Calculated properties

MoPt2 (Immm) by r2SCAN -> V/N 15 Å3/atom; vs expt.: volume = 15.06 Å³/atom (diffraction)
CaAg4Al8Si (P4mm) by r2SCAN -> incompressibility 87 GPa
Cs2F6PbTl (Fm-3m) by r²SCAN+rVV10 -> formation energy per atom -2.5 eV/atom
FeIr5 (Cmmm) by PBEsol -> largest phonon-limited transport spin polarisation along any direction 0.00 %, unsigned mean current spin polarisation with phonon scattering alone 0.00 %, minimum eigenvalue of the electron-phonon resistivity tensor ρ_e-ph at 300 K 17.19 μΩ-cm
O2Sn (Pnma) by HSE06 -> formation energy per atom -1.6 eV/atom; vs expt.: O2Sn (tetragonal, P42/mnm): formation enthalpy = -580.7 kJ/mol, or -2.006 eV/atom (298 K)
N4TaTi3(01-15) slab (R-3m) by r2SCAN -> surface energy per unit area 1.8 J/m^2
ZnSb2 (P21/c), temperature: 900, bands: hse06, carriers: electrons, doping: 19 by phonons at Γ and the response to a field (r²SCAN) -> relative permittivity ε_r (static, AMSET input) 15.0, effective polar-mode energy E_po 17 meV
Zn8Si18O41(BO3)2 (C2), (100) surface by r2SCAN -> surface energy per unit area 1.0 J/m^2
ordered Sn0.25Ge0.25Si0.5 (I-42d) by r2SCAN -> crystallographic density D_x 4.26 g/cm3, energy above the convex hull of competing phases 99 meV/atom, cohesive energy per atom 4.02 eV/atom
Fe2Si2Th (I4/mmm) by PBEsol -> formation energy per atom -0.8 eV/atom
Au2CuTe4V (P-42m), temperature: 600, bands: hse06, carriers: holes, doping: 19 by r²SCAN's bands fitted to HSE06's (with spin-orbit coupling) -> band gap used in the calculation (HSE06 with spin-orbit coupling) 0.74 eV
AgAuGeMgTe4 (I-4) by r2SCAN -> crystallographic density D_x 5.99 g/cm3, cohesive energy per atom 2.91 eV/atom
Br2OTe (Imm2) by HSE06+D3 -> V/N 27 Å3/atom
ordered Cs0.5Na0.5SnSb (R-3m) by AMSET without the carriers' screening of phonons (r²SCAN's bands fitted to HSE06's, with spin-orbit coupling) -> Fröhlich scattering fraction for electrons in the impurity-free crystal at 600 K 90 %, AMSET peak σS² along the most favourable axis divided by σS² along the least favourable axis at equal n-type doping and 600 K 1.9, (S²σ)_max along the best-performing axis (n-type, T = 600 K, AMSET) 45.7 μW/(cm K²), electrical conductivity σ calculated with AMSET for 10¹⁹ cm⁻³ electron doping at 600 K 99 S/cm, AMSET carrier mobility at an n-type doping level of 10¹⁹ cm⁻³ and T = 600 K 61 cm2/V·s
Hf3C2N (P-3m1) by r2SCAN -> ⟨ε_2^inter⟩ (λ = 800–2500 nm) 10.7, volume-normalized absorption cross-section of a small spherical particle in water, averaged over λ = 700–1350 nm 14.0 μm² per μm³, volume-normalized absorption cross-section of a small spherical particle in water, averaged over λ = 400–700 nm 16.8 μm² per μm³
Ag3Bi2NaNi4O24V6 (I212121) by r²SCAN+U (remark: without scattering by spins) -> κ_L along a at 300 K (BTE, r2SCAN+U) 1.10 W/(m K), lattice thermal conductivity along the b axis at 300 K (BTE, r2SCAN+U) 1.10 W/(m K), κ_ph ∥ c (300 K, BTE, r2SCAN with Hubbard U) 1.04 W/(m K), r2SCAN+U Boltzmann-transport lattice thermal conductivity κ_l along the highest-κ direction at 300 K 1.10 W/(m K), average κ_L at 300 K without isotope scattering (r2SCAN+U, phonon BTE) 1.08 W/(m K)
CsNbO5Ti (Pnma) by HSE06+D3 -> calculated min. direct gap 4.71 eV, calculated fundamental gap including spin–orbit effects 4.47 eV, crystallographic density D_x 4.91 g/cm3, energy above the convex hull of competing phases -25 meV/atom
BaO5PtSm2 (P4/mbm) by r2SCAN -> crystallographic density D_x 8.96 g/cm3, energy above the convex hull of competing phases -33 meV/atom
TlBaTiNbO6 (R3m) by r2SCAN -> total magnetic moment per atom 0.0 Bohr magnetons per atom
Y3Ga3Cr2O12 (Ia-3d) by r2SCAN (remark: the magnetic order is undecided) -> highest magnetic moment on any atom 2.45 μ_B, spontaneous magnetization 0.00 T, energetic preference for ferromagnetism over the lowest-lying alternative ordering -1 meV per magnetic atom
Ge2InTe4 (R-3m) by r²SCAN, from the Fermi surface -> average Drude plasma frequency calculated with r2SCAN 3.54 eV
Cd3Li2S3SiTe3(011) slab (P1) by r2SCAN -> surface energy per unit area 0.3 J/m^2
AgCaO8ReW (P2/c) by r2SCAN -> total magnetic moment per atom 0.0 Bohr magnetons per atom
InGaN2 (I-42d) by HSE06 -> calculated band gap E_g 1.5 eV; vs expt.: In0.5Ga0.5N (alloy, wurtzite, P63mc): band gap = 1.75 eV (film, 295 K, optical absorption)
CsCuO4W (F-43m) by r²SCAN+U -> shear modulus μ 3 GPa, Young's modulus 9 GPa
2H-YCuO2 (P63/mmc) by r²SCAN+U -> total magnetic moment per atom 0.0 Bohr magnetons per atom
LuSc2Se6 (P-3m1) by r²SCAN+rVV10 -> incompressibility 34 GPa
CoReTb(021) slab (Cmcm) by r2SCAN -> surface energy per unit area 1.9 J/m^2
Ni3ZnGe2 (P6/mmm) by PBEsol -> incompressibility 154 GPa
Sn6I5Cl7 (Pmn21), carriers: electrons by HSE06 with spin-orbit coupling where it matters, at 300 K -> n-type DOS effective mass m_d* at the HSE06 level 1.50 m_e
LaO2SmTe (P3m1), temperature: 300 by Boltzmann equation in r²SCAN -> r²SCAN-calculated mean κ_ph at 300 K 7.6 W/(m K), r2SCAN BTE phonon thermal conductivity κ_ph in the direction of poorest heat conduction at 300 K 7.41 W/(m K), r2SCAN Boltzmann-transport lattice thermal conductivity anisotropy (highest/lowest direction) at 300 K 1.08, mean relative phonon linewidth at 300 K (BTE, r2SCAN) 2.07 %, ratio of coherence conductivity κ_c to total lattice thermal conductivity κ_L at 300 K (BTE with the r2SCAN functional) 1.81 %
Ca2Si (P63/mmc) by G0W0 from r²SCAN -> G0W0 onset of fast impact ionisation for electrons 2.6 eV, calculated G₀W₀ QP energy gap taken as input to the ionization rates 0.78 eV, G0W0 onset energy for rapid impact ionization by hot holes 1.8 eV, hot-electron lifetime 15 eV above the conduction band edge (G0W0) 0.24 fs; vs expt.: Ca2Si (Pnma): band gap = 0.9 eV (298 K)